First-principles data

Formula	Symmetry	Case	Theory	Cell volume per atom [Å3/atom]	experimental value
SrYMgZr2N5	R3m, rhombohedral	-	r²SCAN	13.4	-
In2RuO5	P1	-	r²SCAN	12.2	-
Zr3Se5	P-1, triclinic	-	r2SCAN+rVV10	23.9	-
MgScSbO5	P-1, triclinic	-	r2SCAN+rVV10	11.3	-
MgGa2	Immm	no spin	r²SCAN	18.4	MgGa2 (P63/mmc): volume = 19.01 Å³/atom (diffraction)
LaIn3O6	P21/c	-	r²SCAN	13.8	-
CaCeBiAuO6	P2/m, monoclinic	-	PBEsol	14.2	-
hexagonal tungsten carbide	P-6m2, hexagonal	-	r²SCAN	10.4	volume = 10.38 Å³/atom (diffraction)
In9C20F18	P1, triclinic	-	r2SCAN+rVV10	13.5	-
Li2Si2O5·10H2O	C2, monoclinic	-	r2SCAN+rVV10	7.4	-
NiPtGeO5	P-1, triclinic	-	r2SCAN+U	11.1	-
AgTaSb2Te6	P1, triclinic	-	r2SCAN+rVV10	29.8	-
Mg19C3N7S2I	P6_3/mmc, hexagonal	-	r²SCAN	14.7	-
AgAuS	P2_1/m, monoclinic	-	r2SCAN+rVV10	21.9	-
Hf5Fe2Cu	P3m1, trigonal	-	r²SCAN	17.8	-
Fe6Sn	R-3m, rhombohedral	-	r²SCAN	12.9	-
Bi2SiTe5	R-3m, rhombohedral	-	r2SCAN+rVV10	31.5	-
GaAlS3	I41/amd	no spin	r2SCAN+rVV10	18.9	-
CuTiO2(TeO3)	P2_1/c, monoclinic	-	r2SCAN+rVV10	12.4	-
Cs3SI	Cmcm, orthorhombic	-	r²SCAN	52.5	-
Sc2Rh3Ga9	C2/c, monoclinic	-	r²SCAN	15.8	-
YCu3O3	P2/c, monoclinic	-	r²SCAN	14.0	-
LaSi3As5	Cmcm, orthorhombic	-	r2SCAN+rVV10	23.3	-
VRuAs	Pnma, orthorhombic	-	r²SCAN	14.6	-